We ran rev-vdW-DF2 on ZrTiSi2 (Pmn21) and found that its density of states within about 0.4 eV of the Fermi energy is 0.383 states/eV per atom.

We ran DFT (PBEsol) on Ba2LiCuAs2 (barium lithium copper arsenide) (C2/m) ((1+1) SL) (remark: doubtful: the gap is so narrow that the bands may be crossed or inverted) and found that its calculated band-gap energy is 0.1 eV.

We ran r2SCAN meta-GGA on NbAs (niobium arsenide) (I4_1md) and found that its cell parameter a is 3.458 Å, its c is 11.77 Å, its crystal density is 7.923 g/cc, its mean nearest-neighbor separation is 2.624 Å and its average distance from Nb to its 6 nearest neighbors is 2.628 Å. In the lab, NbAs (I41md) shows a = 3.452, c = 11.68 Å (NbAs type) and a density of 7.93 g/cm³ (tetragonal).

We ran DFT (PBEsol) on Ni2CuAuSn8 (P4/mmm) (1 + 1 superlattice) and found that its mean atomic volume is 21 A^3/atom.

We ran DFT (PBEsol) on CaCoSi (P4/nmm) and found that its formation energy per atom is -0.6 eV/atom.

We ran DFT (PBEsol) on Cd3Mg3S2Te4 (Cm) and found that its formation energy per atom is -0.7 eV/atom.

We ran DFT (PBEsol) on ordered IrRh2Al1.5Ga1.5 (Pmmm) ((1+1) SL) and found that its calculated band-gap energy is 0.0 eV.

When ordered GeS0.5Te0.5 (Pm) is calculated with HSE06 hybrid DFT, the optical transition energy (median) is 3.006 eV.

We ran DFT-LDA on the V-Au compound VAu2 (Immm) and found that its calculated band-gap energy is 0.0 eV.

We ran v2-sregTM on a 2D form of CNbSe2Ta (double layer, interlayer rotation 180°, Se at the C top site) and found that its calculated band-gap energy is 0.0 eV.

When the Ba-Sr-Ca-Mg compound BaSrCaMg (P4mm) ((1+1) SL) is calculated with DFT (PBEsol), the crystal density is 2.821 g/cc, the mean nearest-neighbor separation is 3.701 Å, the cell parameter a is 4.149 Å, the c is 9.895 Å, the average distance from Ca to its 13 nearest neighbors is 4.150 Å and the average distance from Sr to its 13 nearest neighbors is 3.930 Å.

When the Fe-Ni-Al compound Fe2NiAl (F-43m) is calculated with DFT (PBEsol), the crystal density is 7.239 g/cc, the mean nearest-neighbor separation is 2.450 Å, the cell parameter a is 5.658 Å and the average distance from Al to its 8 nearest neighbors is 2.450 Å. Experiment gives it a = 5.778 Å (inverse Heusler, Hg2CuTi type, XRD refinement).